1. KTaCl6 [I-4]: a learned potential, harmonic, on a structure that the potential relaxed and DFT didn't lowest optical phonon at Γ (negative if imaginary) by a learned potential 30 cm⁻¹, highest phonon at Γ without the LO shift by a learned potential 387 cm⁻¹, lowest phonon among the waves that double the cell (negative if imaginary) by a learned potential 14 cm⁻¹, most imaginary phonon (negative, or 0 if there is none) by a learned potential 0 cm⁻¹, top of the phonon spectrum by a learned potential 387 cm⁻¹, mean phonon frequency by a learned potential 161 cm⁻¹
2. double perovskite Ca2LuNbO6: r2SCAN formation energy -3.40 eV per atom
3. KAsS2 [Cc, #9]: r2SCAN density 2.50 g/cm³, energy above competing phases 24 meV/atom, cohesive energy 3.17 eV/atom
4. HfTa2O7 [Aem2, #39]: PBE volume 10.4 Å³ per atom
5. EuGaSi [P63/mmc, #194]: r2SCAN bulk modulus 65 GPa
6. HB3O5 [Pca21]: r2SCAN density 2.90 g/cm³, energy above competing phases 29 meV/atom, cohesive energy 6.18 eV/atom
7. iridium monoboride [I41md, #109]: r2SCAN density 15.92 g/cm³, energy above competing phases 42 meV/atom, cohesive energy 6.88 eV/atom, states at Fermi level 0.36 per eV per atom
8. CrCoSi [Pnma, #62]: r2SCAN net magnetic moment 0.00 μB per atom
9. CaGdCoO4 [I4mm]: r2SCAN formation energy -2.71 eV per atom
10. CuMg2CrSe4 [Cmmm, #65]: r2SCAN+rVV10 largest atomic moment 3.15 μB, magnetisation 0.00 T, lead of parallel spins over the best other order -20 meV per magnetic atom
11. zircon-type LuVO4 [I41/amd]: r2SCAN+rVV10 volume 12.6 Å³ per atom [lab value: volume 12.80 Å³/atom (298 K, diffraction)]
12. sulfur(IV) chloride [P-1, #2]: r2SCAN+D4 formation energy -0.28 eV per atom